First-principles data

Task: estimate the DFT (PBEsol) result for La$_2$Si$_2$O$_7$ [Cmc2$_1$, orthorhombic].
Answer: volume 11.3 A^3/atom
In experiments on La2Si2O7 (P-1), the volume is 13.17 Å³/atom (diffraction).

Q: What does r2SCAN meta-GGA give for Ta$_5$W$_2$C$_7$ [R-3m, rhombohedral] (-2% uniaxial strain along [1-100])?
A: The volume is 10.8 A^3/atom.

Q: What does DFT (PBE) give for Sn$_2$CO$_6$ [C222, orthorhombic]?
A: The volume is 16.9 A^3/atom.

Task: estimate the PBE+U result for RbNiRhF$_6$ [Imma, orthorhombic].
Answer: volume 15.7 A^3/atom